DFT results

crystal; expt.; functional; calculated bandgap energy [eV]
wakefieldite (YVO4); band gap 3.8 eV (zircon, single crystal, optical absorption and reflectance); DD-RSH-CAM; 5.96